| formula | case | functional | remark | result | measured |
|---|---|---|---|---|---|
| ordered MoS1.5Se0.5 | 2D sheet | HSEsol | doubtful | ionization potential 6.00 eV | - |
| dicesium tin hexaiodide double perovskite | - | GGA-PBE | - | lattice constant a 12.05 Å; density 4.353 g/cm³; mean distance to the nearest neighbour 3.211 Å; shortest distance from Sn to its first shell of neighbours 2.911 Å; longest distance from Sn to its first shell of neighbours 2.911 Å | a = 11.653 Å (powder, diffraction) |